crystal, symmetry, case, method, remark, result, experimental value
cubic BiNaF6, Fm-3m, -, GW (G₀W₀@PBE), -, calculated band gap 7.0 eV, -
orthorhombic ordered AlSe0.5S0.5, Pmn21, -, PBE, -, static dielectric constant 9, -
orthorhombic Ni2PtFe, Pmmm, +1.2% (001) biaxial strain, EAM (force field), -, "energy relative to the unstrained cell 3.162 meV/atom; mean in-plane stress, positive in tension 3.620 GPa", -
orthorhombic Nb2ZrHfSe8, Pmm2, 7.5 GPa, PBEsol, -, lattice constant a 3.407 Å; lattice constant b 5.114 Å; lattice constant c 13.95 Å; density 7.431 g/cm³; mean distance to the nearest neighbour 2.543 Å; mean distance from the Nb site to its 6 nearest neighbours 2.572 Å, -
R8 Sn, R-3, -, PET-MAD-S 1.6 (machine-learned potential), -, volume 32 Å³/atom, Sn (I41/amd): volume = 27.05 Å³/atom (diffraction)
cubic ordered Ga0.75Al0.25N, P-43m, under uniaxial strain of -0.5% in the [111] direction, HSE06@PBE, -, calculated smallest direct gap 3.652 eV, "Ga0.75Al0.25N (alloy, P63mc): band gap = 3.95 eV (film, 106 nm, 300 K, spectroscopic ellipsometry)"
InGaAl2O6, R3, at 5 GPa, PBEsol, -, hole mass (harmonic mean over directions) 1.772 m_e, -
rhombohedral Bi, R-3m, -, r²SCAN, -, calculated band gap 0.0 eV, "smallest direct gap = 0.01 eV (0 K, L-point gap of a semimetal, indirect band overlap)"
tetragonal BiOBr, P4/nmm, -0.75% uniaxial strain along [100], r2SCAN+D4, doubtful, hole mass (harmonic mean over directions) 1.008 m_e, -
rhombohedral FeNi, R-3m, -, PBEsol, -, magnetic moment 1.6 μB/atom, "Fe0.5Ni0.5 (alloy, Fm-3m): saturation moment per atom = 1.65 μB (magnetisation)"
B33 ZrNi, Cmcm, at 10 GPa, PBEsol, -, lattice constant a 3.180 Å; lattice constant b 9.673 Å; lattice constant c 3.960 Å; density 8.174 g/cm³; mean distance to the nearest neighbour 2.575 Å; shortest distance from Ni to its first shell of neighbours 2.551 Å, "ZrNi (orthorhombic Cmcm): a = 3.262, b = 9.972, c = 4.103 Å (300 K, powder XRD, on the paper's own axes)"
monoclinic B6AsSb5, Cm, -, MACE-MPA-0 (machine-learned potential), without LO-TO splitting, highest zone-center phonon 487 cm-1, -
orthorhombic Mg4Cd3O7, Imm2, under uniaxial strain of -0.5% in the [010] direction, mBJ, -, electron effective mass 0.41 m_e, -
tetragonal Ca2K2AsP, P4mm, -, PBE0@PBE, -, calculated band gap 2.8 eV, -
orthorhombic GaTlPAs, Pmm2, -0.75% (001) biaxial strain, PBEsol, -, volume 25 Å³/atom, -
VSi, Amm2, +0.5% uniaxial strain along [001], PBE, -, density of states within about 0.2 eV of the Fermi level 0.569 states/eV per atom; mean Fermi velocity 4.320 10⁵ m/s, -
monoclinic WSTe, Cm, under uniaxial strain of -1.6% in the [100] direction, LDA, -, calculated band gap 0.8 eV, -
monoclinic LaHO2, P21/m, -, r²SCAN, -, hole mass (harmonic mean over directions) 2.888 m_e, -
trigonal Al6N5P, P3m1, -1% (0001) biaxial strain, PET-MAD-S 1.6 (machine-learned potential), -, volume 12 Å³/atom, -
TaNbC, P3m1, -, PBE, -, density of states within about 0.2 eV of the Fermi level 0.290 states/eV per atom; mean Fermi velocity 3.515 10⁵ m/s; shear modulus (Hill average) 124.7 GPa; Young's modulus (Hill average) 318.8 GPa; elastic constant C11 440.0 GPa; elastic constant C12 150.3 GPa, -
Na2TaNbO6, R3, -, LDA, -, electron effective mass 2.66 m_e, -
orthorhombic ordered Sc0.8Al0.2N, Immm, "(001) in-plane biaxial strain of +4.5%, no out-of-plane cell relaxation", WC, -, "energy relative to the unstrained cell 66.55 meV/atom; mean in-plane stress, positive in tension 20.07 GPa", -
tetragonal PbBa2P2, P-4m2, -, PBE, without LO-TO splitting, highest zone-center phonon 186 cm-1, -
SrCaPbTiO6, I-4, -, PBEsol, -, calculated smallest direct gap 1.817 eV, -
HfSTe, -, "nanosheet, +1% in-plane biaxial strain", MACE-MPA-0 (machine-learned potential), without LO-TO splitting, highest zone-center phonon 256 cm-1, -
tetragonal AsGa2AlSb4, P-4m2, -, PBEsol, without LO-TO splitting, highest zone-center phonon 314 cm-1, -
hexagonal NbNi3Li2O8, P63mc, "(0001) in-plane biaxial strain of -4.5%, no out-of-plane cell relaxation", SevenNet-l3i5 (machine-learned potential), -, "energy relative to the unstrained cell 35.05 meV/atom; mean in-plane stress, positive in tension -13.30 GPa", -
rhombohedral ZnCdGe2O6, R3, lattice parameters set to CdZnSn2O6 values, PBE, -, mean distance to the nearest neighbour 2.001 Å; mean distance from the Ge site to its 6 nearest neighbours 2.012 Å, -
tetragonal VNb2TaO10, P-4, -, HSE06, -, calculated band gap 3.5 eV, -
ZrGeSi2O8, P3, at 8 GPa, PBE0@PBE, -, calculated smallest direct gap 7.414 eV, -
Cd2SeTe, P3m1, -, PBE, -, volume 33 Å³/atom, -
cubic ordered Sc0.25Ga0.75N, Pm-3m, +0.5% (110) biaxial strain, SevenNet-l3i5 (machine-learned potential), -, volume 10 Å³/atom, -